Computed values

When an isolated sheet of rhombohedral MoS2 (2-layer slab) is calculated with LDA (remark: doubtful), the VBM depth below vacuum is 5.56 eV. In experiments on MoS2 (2H monolayer, P63/mmc), the ionisation energy is 6.02 eV (monolayer, UPS).
When the (110) surface plane of periclase (MgO) (7.5 Å slab) is calculated with GGA-PBEsol (remark: doubtful: it includes the strain energy of another functional's geometry), the surface energy is 2.56 J m-2. Experiment gives MgO (Fm-3m) a mean surface energy of 1 J/m² (298 K).
We ran GGA-PBEsol on the (110) surface plane of zinc blende HgSe (8.7 Å slab) and found that its surface energy is 0.19 J m-2.
We ran MEAM (force field) on the (11-20) surface plane of SiC in No. 166 (10.8 Å slab) and found that its surface energy is 3.39 J m-2. In the lab, SiC (hexagonal, P63mc) shows a mean surface energy of 3 J/m².
We ran GGA-PBEsol on TiZrHf2N4 in No. 65 and found that its formation energy is -1.95 eV/atom.
We ran r²SCAN on a (0001) thin film of Al2O3 (film thickness ~9 Å) and found that its VBM depth below vacuum is 7.02 eV.
When the (0001) surface plane of lonsdaleite (C) (6.2 Å slab, dangling bonds saturated with H) is calculated with GGA-PBE, the electron affinity is 0.96 eV.
When the (001) surface plane of PdTh in No. 62 (11.6 Å slab) is calculated with r2SCAN+SOC, the work function φ is 3.02 eV.